Calculated properties

formula & space group & case & theory & V/N [Å3/atom] & experimental value \\
\hline
B2 PtTi & - & at p = 16 GPa & HSE06 & 14.7 & PtTi (Pm-3m) at ambient pressure: volume 16.26 Å³/atom (diffraction) \\
MoMnIrGe & F-43m & - & PET-OMat-S (machine-learned potential) & 14.1 & - \\
CuBS2 & P21 & -0.75% uniaxial strain along [001] & r2SCAN & 15.7 & - \\
Ru$_2$NiAl$_3$ & P4/mmm & +0.8% axial strain in the [001] direction & MACE-MPA-0 (machine-learned potential) & 13.2 & - \\
RaSrO4 & C2/m & at 12 GPa & r2SCAN & 14.5 & - \\
Al$_2$InGa$_5$As$_7$Sb & Pm & -0.5% axial strain in the [001] direction & PBEsol & 24.3 & - \\
HfZrTi2As2 & Cmmm & - & MACE-MPA-0 (machine-learned potential) & 17.3 & - \\
CdZnSeTe & R3m & - & PBEsol & 28.1 & - \\
NiTi2S4 & C2/m & - & MACE-MPA-0 (machine-learned potential) & 16.2 & - \\
LaAlTiO5 & C2/c & - & PBEsol & 12.4 & - \\
pyrite-type GeN2 & Pa-3 & +1% biaxial strain in the (001) plane & r2SCAN & 8.7 & - \\
molybdenum digermanide & P6$_2$22 & - & LAK & 15.5 & MoGe2 (Pnma): volume 15.65 Å³/atom (diffraction) \\
Hg3S2Se & P-4m2 & P-4m2 order with 22% unlike pairs & SG4 & 26.6 & - \\
Cu$_4$ZnAl & P-1 & - & PET-OMat-S (machine-learned potential) & 12.6 & - \\
C$_8$H$_{32}$N$_4$O$_{16}$P$_4$ & I-4 & - & rVV10 & 8.9 & - \\
C$_6$H$_6$S$_6$ & P2$_1$/c & +2.4% axial strain in the [010] direction & HSE06+D3 & 14.2 & unstrained C6H6S6 (P21/c): volume 13.81 Å³/atom (293 K, diffraction) \\